Calculated properties

half-Heusler LiMgP
functional: r2SCAN+rVV10
calculated energy band gap: 1.85 eV
measured: band gap 2.43 eV (optical)

GdRh3B2 (gadolinium rhodium boride) (No. 191), (11-21) face
functional: RPA, on RPBE's structures
adsorption energy ΔE_ads of H at the random-phase approximation (RPA) level: -0.75 eV

Sc10Se19 (P42/n), (001) surface
functional: the study of adsorption in HSE06+D4 (starting from r2SCAN+rVV10's structures)
S adsorption energy (HSE06+D4): -0.75 eV

CaAcAl (P63/mmc), (11-23) surface
functional: r2SCAN meta-GGA
work function Φ: 2.87 eV